Calculations on MnSiO2(OH)2 in P42cm with PBE yield a volume per atom of 11.1 Å^3/atom.
Calculations on LuCo4B4 in P42/nmc with r²SCAN yield a volume per atom of 9.4 Å^3/atom.
With PBE, we obtain for CsAsF₆ in R3̄m a volume per atom of 19.2 Å^3/atom.
With r2SCAN+U, we obtain for Cr₂O₅ in Pmmn a volume per atom of 13.2 Å^3/atom.
With r²SCAN, we obtain for YbUTa₃Ge₄ in P2₁ a volume per atom of 18.6 Å^3/atom.
Calculations on MoRu3Ga2 in P-3m1 with r²SCAN yield a volume per atom of 13.9 Å^3/atom.
Calculations on CoZnAl₂ in P4₂/mnm with r²SCAN yield a volume per atom of 14.8 Å^3/atom.
Calculations on SrHS(OH) in P2₁/m with r2SCAN+rVV10 yield a volume per atom of 16.0 Å^3/atom.
With r2SCAN+rVV10, we obtain for demicheleite-(I) (BiSI) a volume per atom of 30.9 Å^3/atom. When it is measured, the volume is 29.62 Å³/atom (diffraction).
Calculations on Cs₂AgIrCl₆ in Fm3̄m with r2SCAN+rVV10 yield a volume per atom of 25.9 Å^3/atom.
With r2SCAN+U, we obtain for Li2CrO3 in Ama2 a volume per atom of 9.9 Å^3/atom.
Calculations on Np3Rh3Ga8 in Imm2 with r²SCAN yield a volume per atom of 18.0 Å^3/atom.
Calculations on Lu₂ZnHfO₆ in Pna2₁ with r2SCANh yield a volume per atom of 12.3 Å^3/atom.
Calculations on ClOF₃ in Cm with r2SCAN+rVV10 yield a volume per atom of 13.8 Å^3/atom.
With rev-vdW-DF2, we obtain for SiHBr₃·H₂O in P1 a volume per atom of 18.7 Å^3/atom.
With HSE06, we obtain for wurtzite BeO a volume per atom of 6.8 Å^3/atom. Experiment gives BeO (P63mc) a volume of 6.90 Å³/atom (diffraction).
With r2SCAN+U, we obtain for Li2MnF4 in C2/m a volume per atom of 10.8 Å^3/atom.
With r²SCAN, we obtain for Co₂B in I4/mcm a volume per atom of 8.6 Å^3/atom. As measured, Co2B (I4/mcm) has a volume of 8.85 Å³/atom (diffraction).
With r2SCAN+rVV10, we obtain for KTl₂Ag₃S₃ in R3̄c a volume per atom of 23.8 Å^3/atom.
Calculations on Sc2PtAl3 in R-3m with r²SCAN yield a volume per atom of 17.3 Å^3/atom.
With r2SCAN+U, we obtain for VReBr₃Cl₃ in P3 a volume per atom of 27.5 Å^3/atom.
Calculations on GdNi₂Ge₂ in I4/mmm with PBE yield a volume per atom of 16.5 Å^3/atom.
Calculations on CsTl₄Br₅ in P4/mmm with r2SCAN+rVV10 yield a volume per atom of 32.2 Å^3/atom.
With r²SCAN, we obtain for LiPt2 in Fm-3m a volume per atom of 14.4 Å^3/atom. Experiment gives LiPt2 (Fd-3m) a volume of 18.29 Å³/atom (diffraction).